DFT results

C₃GeSi₃Sn (space group Pm, No. 6), (010) plane strained biaxially by -1.6% / PET-OMat-S (machine-learned potential) / strain energy per atom 6.285 meV/atom / average in-plane stress (tensile positive) -4.757 GPa
Al₂LuO₆Sc (space group I4̄2m, No. 121) / AM05 / volume 10 Å³/atom
CaO₄Zn₃ (space group I4̄2m, No. 121), ε = +1% along [100], all other strain components zero / PBEsol / reciprocal of the direction-averaged inverse hole effective mass 1.042 mₑ / strain energy per atom 0.477 meV/atom / uniaxial stress σ (positive in tension) 1.515 GPa
rock-salt NbC (space group Fm-3m) / PBEsol / formation enthalpy -0.6 eV per atom; vs experiment: formation enthalpy -33 kcal/mol (NaCl type, 298 K)
Ge₂O₈SiSn (space group P1̄, No. 2) / PBE / volume 10 Å³/atom
AsBa₄Bi₂PZn₂ (space group Cm, No. 8), (001) plane strained biaxially by +1.5% / PBE / a-axis lattice constant 15.84 Å / cell length b 6.989 Å / unit-cell edge length c 7.103 Å / density 5.721 g/cm^3 / mean nearest-neighbor separation 2.944 Å / minimum first-shell coordination distance d_min of Bi 2.925 Å
K3SbCl6 (space group Fm-3m) / rSCAN / calculated minimum direct band gap 3.663 eV
Co₂Fe₂MnNi₇ (space group Amm2, No. 38) / PBE / net magnetization 1.4 μB per atom
AuMn₂NiSb₂ (space group R3m, No. 160) / LDA / net magnetization 1.5 μB per atom
GeSi (space group P3m1, No. 156) / r2SCAN / volume 21 Å³/atom
LaMg₂Pd₉ (space group R3̄m, No. 166) / LAK / density of states within about 0.4 eV of the Fermi energy 0.591 states/eV per atom
As₃Ga₂In (space group I4̄m2, No. 119), (001) plane strained biaxially by +1.2% / PET-OMAD-S (machine-learned potential) (remark: without LO-TO splitting) / highest phonon wavenumber at q = 0 (without LO–TO splitting) 242 1/cm
SSeW, 2D slab, ε_biax = +1.6% in plane / r2SCAN / softest optical mode frequency at q = 0 (negative if unstable) 200.2 1/cm
MoSeTe (space group P6₃mc, No. 186), 2 GPa / HSE06@PBE / calculated minimum direct band gap 1.821 eV
Te2V2O9 (space group Fdd2), -1.5% biaxial strain in the (001) plane / PET-OMat-S (machine-learned potential) / volume 14 Å³/atom; vs experiment: unstrained Te2V2O9 (Fdd2): volume 13.21 Å³/atom (diffraction)
Ni₂Sc (space group Fd3̄m, No. 227) / SevenNet-l3i5 (machine-learned potential) / volume 14 Å³/atom; vs experiment: volume 13.84 Å³/atom (diffraction)
NbRu₄TaTi₂ (space group P4/mmm, No. 123), (001) plane strained biaxially by +0.8% / PBE / density of states within about 0.2 eV of the Fermi energy 0.762 states/eV per atom / average in-plane stress (tensile positive) 2.715 GPa
BiK₂NbO₆ (space group Fm3̄m, No. 225) / PBEsol / density 5.837 g/cm^3 / mean nearest-neighbor separation 2.169 Å / a-axis lattice constant 8.152 Å / average distance from the Bi site to its 6 nearest neighbors 2.101 Å
Eu2FeF6 (space group Cmce) / PBE+U / net magnetization 1.1 μB per atom
C₈Co₆Nb₆Ta (space group P6/m, No. 175) / PBE / a-axis lattice constant 9.553 Å / unit-cell edge length c 3.010 Å
NiPdSi₂ (space group P2₁/m, No. 11) / PBE / volume 14 Å³/atom
Ge₅S₈Se₂ (space group P3̄m1, No. 164) / PBE+D3(BJ) / density 4.329 g/cm^3 / mean nearest-neighbor separation 2.439 Å / a-axis lattice constant 3.446 Å / unit-cell edge length c 29.00 Å / average distance from the Ge site to its 6 nearest neighbors 2.446 Å
anatase titanium dioxide, (001) plane strained biaxially by +1.5% / PBEsol / volume 11 Å³/atom; vs experiment: unstrained TiO2 (I41/amd): volume 11.36 Å³/atom (diffraction)
Li2SbNbO6 (space group R-3), +2% uniaxial strain along [11-20] / r2SCAN / reciprocal of the direction-averaged inverse hole effective mass 2.169 mₑ